{"compound": "stannite Cu2HgSiTe4", "space_group": "I-42m, tetragonal", "method": "r2SCAN+rVV10", "net magnetization [μ_B/atom]": 0.00}
{"compound": "GaAl2Sb3", "space_group": "I-4m2, tetragonal", "system": "temperature: 300", "method": "Boltzmann equation in r2SCAN+rVV10", "average lattice thermal conductivity at 300 K (r2SCAN+rVV10) [W/mK]": 37.9, "smallest principal value of the lattice thermal conductivity tensor at 300 K from the Boltzmann transport equation with r²SCAN [W/mK]": 31.46, "κL,max/κL,min at 300 K (r2SCAN, BTE)": 1.31, "mean phonon Γ/ω at 300 K (r2SCAN BTE) [%]": 0.37, "Wigner coherence term as a fraction of the total lattice thermal conductivity at 300 K (r2SCAN, Boltzmann transport) [%]": 0.15}
{"compound": "LaAl2N3", "space_group": "Cmc21", "method": "r2SCAN meta-GGA", "r2SCAN-calculated ε_inf": 5.68}
{"compound": "MgNi3O7", "space_group": "R-3, rhombohedral", "method": "r2SCAN meta-GGA", "crystal density [g/cm³]": 4.61, "energy above the convex hull of competing phases [meV atom⁻¹]": 35, "cohesive energy per atom [eV/atom]": 4.49}
{"compound": "ZnAl4As4S", "space_group": "R3m, rhombohedral", "method": "r2SCAN meta-GGA", "cell volume per atom [Å^3/atom]": 22.3}
{"compound": "SrO2", "space_group": "I4/mmm", "method": "HSE06 hybrid DFT", "calculated bandgap energy [eV]": 4.68}
{"compound": "YGe3", "space_group": "Cmcm, orthorhombic", "method": "DFT (PBEsol)", "bulk modulus K [GPa]": 83}
{"compound": "AlRhO3", "space_group": "R3c", "method": "a fit to the RPA's screening (on r2SCAN's bands)", "reciprocal screening length [Å⁻¹]": 1.46}
{"compound": "Cs3InBiAs", "space_group": "Ima2, orthorhombic", "method": "r2SCAN+rVV10", "cell volume per atom [Å^3/atom]": 44.0}
{"compound": "YIrSe3", "space_group": "Pnma, orthorhombic", "method": "HSE06+D3", "cell volume per atom [Å^3/atom]": 19.8}
{"compound": "KCaVO4", "space_group": "Cmcm, orthorhombic", "method": "HSE06 hybrid DFT", "ΔEf [eV/atom]": -2.69}
{"compound": "LiSc3As2TeS", "space_group": "R3m, rhombohedral", "method": "r2SCAN meta-GGA", "elastic shear modulus [GPa]": 38.8, "Young's modulus E [GPa]": 96.3}
{"compound": "Sm9Ga4", "space_group": "I4/m, tetragonal", "method": "r2SCAN meta-GGA", "cell volume per atom [Å^3/atom]": 27.8, "measured": "volume 27.86 Å³/atom (diffraction)"}
{"compound": "Ca3Y2Te3Se2", "space_group": "R3m, rhombohedral", "method": "r2SCAN meta-GGA", "ΔEf [eV/atom]": -1.94}
{"compound": "Rb2KBi2ScS6", "space_group": "P-3m1, trigonal", "method": "r2SCAN+rVV10", "bulk modulus K [GPa]": 48}
{"compound": "stannite Cu2ZnSiTe4", "space_group": "I-42m", "system": "temperature: 600, bands: hse06, carriers: holes, doping: 19", "method": "AMSET without the carriers' screening of phonons (r2SCAN's bands fitted to HSE06's, with spin-orbit coupling)", "AMSET thermopower at 600 K for 10¹⁹ cm⁻³ hole doping [μV/K]": 346, "AMSET-calculated p-type power factor maximized over carrier concentration at 600 K [μW/(cm K²)]": 29.4, "maximum p-type power factor along the best axis at 600 K from AMSET [μW/(cm K²)]": 29.9, "AMSET p-type PF_best/PF_worst at 600 K and the optimal doping for the best axis": 1.1, "maximum p-type thermoelectric figure of merit at 600 K (assumed κL)": 1.00}
{"compound": "LuAl3S6", "space_group": "R3", "method": "r2SCAN meta-GGA", "ΔEf [eV/atom]": -1.43}
{"compound": "Pr4Cu4O11", "space_group": "P2/m, monoclinic", "method": "r2SCAN+U", "remark": "4f moments left out", "energy of the lowest non-ferromagnetic order relative to the ferromagnetic state [meV per magnetic atom]": -153}
{"compound": "SrMg3Te4", "space_group": "P3m1, trigonal", "method": "r2SCAN meta-GGA", "ΔEf [eV/atom]": -1.22}
{"compound": "ordered Ga0.25Al0.75", "space_group": "P6_3/mmc, hexagonal", "system": "spin-orbit: if heavy", "method": "anisotropic Eliashberg theory in r2SCAN", "Tc (anisotropic Eliashberg, r2SCAN, any SOC correction included) [K]": 1.9}
{"compound": "ScGe3", "space_group": "Pm-3m, cubic", "method": "r2SCAN meta-GGA", "ΔEf [eV/atom]": -0.22}
{"compound": "Cs3K3GaSb3", "space_group": "P63/mmc", "method": "HSE06+D3", "net magnetization [μ_B/atom]": 0.00}
{"compound": "KLi2As", "space_group": "Pmmn, orthorhombic", "method": "r2SCAN meta-GGA", "cell volume per atom [Å^3/atom]": 23.3}
{"compound": "PrBr2", "space_group": "I4/mmm", "method": "rev-vdW-DF2", "crystal density [g/cm³]": 5.83, "energy above the convex hull of competing phases [meV atom⁻¹]": -16, "density of states at the Fermi energy [per eV per atom]": 0.26}
{"compound": "Ca3SiO4Br2", "space_group": "P-1, triclinic", "method": "r2SCAN+rVV10", "ΔEf [eV/atom]": -3.05}
{"compound": "Re3CO", "space_group": "P-3m1, trigonal", "method": "r2SCAN meta-GGA", "cell volume per atom [Å^3/atom]": 11.9}
{"compound": "ordered ZrAs0.5P0.5", "space_group": "P6_3/mmc, hexagonal", "system": "spin-orbit: if heavy", "method": "r2SCAN meta-GGA", "electrical resistivity due to phonon scattering at 300 K in the direction of highest conductivity (r²SCAN plus any spin-orbit coupling correction) [micro-ohm cm]": 23.04, "ratio of worst-direction to best-direction resistivity in r2SCAN, after any SOC correction": 1.56, "ρph(77 K) from Ziman's resistivity formula [micro-ohm cm]": 3.34, "temperature coefficient of the phonon-limited resistivity at 300 K (r2SCAN, with any spin-orbit correction) [% per K]": 0.379, "Drude relaxation time at 300 K (r2SCAN, with any spin-orbit correction) [fs]": 20.9, "bare plasma frequency from the r2SCAN functional, after any correction for spin-orbit effects [eV]": 2.99}
{"compound": "V6W3Zn", "space_group": "R-3m, rhombohedral", "method": "a learned potential, on a structure that the potential relaxed and DFT didn't", "equilibrium volume V0 from ML force field relaxation only (no DFT relaxation) [Å^3/atom]": 14.35, "ΔEf with both energy and relaxation from an ML potential instead of DFT [eV/atom]": 0.010, "ML-potential decomposition energy (negative if stable, structure relaxed by the potential and not by DFT) [meV atom⁻¹]": 71}
{"compound": "Cd7In6Si4As16 (211)", "space_group": "I-43m, cubic", "method": "r2SCAN+rVV10", "remark": "perhaps lowered by a distortion", "surface formation energy [J/m²]": 0.76}
{"compound": "Ta2VN5", "space_group": "Cmcm", "system": "(110) surface", "method": "r2SCAN meta-GGA", "ionisation energy [eV]": 5.78}
{"compound": "BaYAlTiO6", "space_group": "Cm", "system": "(100) surface", "method": "r2SCAN meta-GGA", "surface formation energy [J/m²]": 1.26}
{"compound": "moly disilicide (101)", "space_group": "Pnma, orthorhombic", "method": "r2SCAN meta-GGA", "surface formation energy [J/m²]": 2.37}